DFT results

MnFe2 (C2/m), +0.75% biaxial strain in the (001) plane / DFT-PBEsol / net magnetization: 0.0 μB/atom
C1 Mn3 Sn1 (No. 221), +1.2% biaxial strain in the (111) plane / DFT-PBEsol / net magnetization: 0.6 μB/atom [lab value: unstrained C1 Mn3 Sn1 (cubic antiperovskite, Pm-3m): saturation moment per atom 0.234 μB (powder, 5 K, SQUID magnetization)]
C5 Cr1 Ti4 (No. 166), -1.5% biaxial strain in the (0001) plane / DFT (LDA) / net magnetization: 0.0 μB/atom
antiperovskite Mn₃PdN (No. 221), spins ferromagnetic / DFT-HSE06 / net magnetization: 2.4 μB/atom